Task: estimate the GGA-PBE result for MgMn6P4 (space group P-6m2).
Answer: formation energy from the elements -0.6 eV/atom

Q: What does r²SCAN give for Ba2Ac3As4 (space group C2/m)?
A: The formation energy from the elements is -1.5 eV/atom.

Task: estimate the r²SCAN result for Mn2KH5 (space group P321).
Answer: ρ_calc 2.12 g/cc and atomization energy per atom 2.40 eV/atom

Q: What does r²SCAN give for Mn2NaO4 (space group P4_122)?
A: The magnetic moment per atom is 0.0 μ_B/atom.

Task: estimate the r²SCAN result for EuCaO2 (space group P4/mmm).
Answer: magnetic moment per atom 1.7 μ_B/atom

Task: estimate the HSE result for UKOF5 (space group I4mm).
Answer: calculated VBM–CBM gap 4.8 eV

Task: estimate the r²SCAN result for Fe9Y2S8 (space group C2/m).
Answer: volume 17 Å^3/atom

Q: What does r²SCAN give for RuNbGe (space group Pnma) (non-spin-polarized)?
A: The volume is 15 Å^3/atom.

Q: What does r2SCAN+U give for Ca2NiO6As (space group Cmc2_1)?
A: The magnetic moment per atom is 0.0 μ_B/atom.

Q: What does r2SCAN+rVV10 give for K2Cd3Te4 (space group Ibam)?
A: The ρ_calc is 4.91 g/cc and the atomization energy per atom is 2.55 eV/atom.
In the lab, K2Cd3Te4 (orthorhombic) shows a density of 4.93 g/cm³ (193 K, calculated from X-ray cell).

Q: What does r2SCAN+rVV10 give for PdBiO2Cl (space group I4mm)?
A: The ρ_calc is 7.78 g/cc and the atomization energy per atom is 3.73 eV/atom.

Task: estimate the a Pourbaix diagram (r2SCAN+D4, with tabulated energies of ions and oxides) result for MoTeSe (space group P2_1/m).
Answer: dissolved plus gaseous atom fraction on an O- and H-free basis (pH = 0, E = 0 V) 67 % and Pilling–Bedworth ratio for the O-containing solids formed at pH 0 and 0 V 0.0